Simulation summary

According to SCAN, hexagonal NiAl7 (P-6m2, #187) (+0.75% isotropic strain within the (0001) plane) has a density of states within about 0.2 eV of the Fermi level of 0.382 states/eV per atom. According to PBEsol, monoclinic Ag3AuCu2Sn2 (Pm, #6) (+3% biaxial (010) strain at constant perpendicular cell length) has a density of states within about 0.2 eV of the Fermi level of 0.277 states/eV per atom and a mean in-plane stress, positive in tension of 5.257 GPa. According to LDA, tetragonal InLiO (P4/mmm, #123) (under an applied pressure of 7.5 GPa) has a density of states within about 0.2 eV of the Fermi level of 0.130 states/eV per atom. At the WC level, tetragonal TiNiCuAl (P4mm, #99) (+2.4% biaxial (001) strain at constant perpendicular cell length) shows a density of states within about 0.2 eV of the Fermi level of 0.847 states/eV per atom, a mean Fermi velocity of 3.438 10⁵ m/s, a spin polarisation near the Fermi level of 15.21 % and a largest spin moment on one atom of 0.279 μB. At the PBEsol level, monoclinic CoPd3GeSi3 (Pm, #6) (-1% isotropic strain within the (001) plane) shows a density of states within about 0.2 eV of the Fermi level of 0.286 states/eV per atom, an energy relative to the unstrained cell of 2.198 meV/atom and a mean in-plane stress, positive in tension of -2.413 GPa. At the r2SCAN level, hexagonal TiMo3N4 (P-6m2, #187) (+3% isotropic strain within the (11-20) plane) shows a density of states within about 0.2 eV of the Fermi level of 0.426 states/eV per atom, an energy relative to the unstrained cell of 39.05 meV/atom and a mean in-plane stress, positive in tension of 20.27 GPa. At the PBEsol level, Nb3TaC4 (R-3m) (on the lattice of Zr3TaC4) shows a density of states within about 0.2 eV of the Fermi level of 0.433 states/eV per atom. At the AM05 level, cubic HfHg2 (Fd-3m, #227) shows a density of states within about 0.2 eV of the Fermi level of 1.076 states/eV per atom. At the PBE level, RhCuAl (Pmmm) shows a density of states within about 0.2 eV of the Fermi level of 0.833 states/eV per atom. According to optB88-vdW, orthorhombic AuCuO4 (Amm2, #38) (under an applied pressure of 4 GPa) has a density of states within about 0.2 eV of the Fermi level of 0.605 states/eV per atom. According to LDA, monoclinic Ni2Cu3 (C2/m, #12) (+2.4% biaxial (001) strain at constant perpendicular cell length) (remark: doubtful) has a density of states within about 0.2 eV of the Fermi level of 0.817 states/eV per atom. According to PBEsol, hexagonal Sc2AgTiN4 (P-6m2, #187) (-1.5% biaxial (0001) strain at constant perpendicular cell length) has a density of states within about 0.2 eV of the Fermi level of 0.173 states/eV per atom, an energy relative to the unstrained cell of 8.396 meV/atom and a mean in-plane stress, positive in tension of -6.799 GPa. According to PBEsol, cubic ReO3 (remark: doubtful) has a density of states within about 0.2 eV of the Fermi level of 0.223 states/eV per atom. According to PBE, orthorhombic VWO5 (Amm2, #38) has a density of states within about 0.2 eV of the Fermi level of 0.309 states/eV per atom, a spin polarisation near the Fermi level of 75.39 % and a largest spin moment on one atom of 0.922 μB. At the PBE level, orthorhombic ScNbGe2 (Pmn21, #31) (-0.75% isotropic strain within the (100) plane) (remark: doubtful) shows a density of states within about 0.2 eV of the Fermi level of 0.263 states/eV per atom. According to LDA, cubic Fe3Sn (Pm-3m, #221) has a density of states within about 0.2 eV of the Fermi level of 0.826 states/eV per atom, a mean Fermi velocity of 2.894 10⁵ m/s, a spin polarisation near the Fermi level of -29.78 % and a largest spin moment on one atom of 2.358 μB. Experiment gives Fe3Sn (P63/mmc) an ordered moment of 2.27 μB (single crystal, for Fe, 2 K, SQUID saturation magnetisation per Fe). At the LDA level, orthorhombic ZrSn2 (Fddd, #70) shows a density of states within about 0.2 eV of the Fermi level of 0.388 states/eV per atom. At the PBE level, orthorhombic PtNi5Si3 (Amm2, #38) (-1.2% isotropic strain within the (001) plane) shows a density of states within about 0.2 eV of the Fermi level of 0.274 states/eV per atom. At the PBE level, SiSn (R3m) (-1.5% biaxial strain in the (0001) plane, other dimensions held) shows a density of states within about 0.2 eV of the Fermi level of 0.116 states/eV per atom and a mean in-plane stress, positive in tension of -1.963 GPa. At the PBE level, rhombohedral Co3Mn2S2 (R-3m, #166) shows a density of states within about 0.2 eV of the Fermi level of 0.802 states/eV per atom, a spin polarisation near the Fermi level of 58.70 % and a largest spin moment on one atom of 3.545 μB. At the MS2 level, tetragonal Ni2AlSb (P4mm, #99) shows a density of states within about 0.2 eV of the Fermi level of 0.381 states/eV per atom and a mean Fermi velocity of 5.219 10⁵ m/s. At the PW91 level, hexagonal Au2In (P63/mmc, #194) shows a density of states within about 0.2 eV of the Fermi level of 0.283 states/eV per atom. At the PBE level, IrCo5 (Amm2) (at 3 GPa) (remark: doubtful) shows a density of states within about 0.2 eV of the Fermi level of 1.097 states/eV per atom. According to WC, Pt2Ni2GeSi3 (Pm) (+2% uniaxial strain along [100]) has a density of states within about 0.2 eV of the Fermi level of 0.258 states/eV per atom.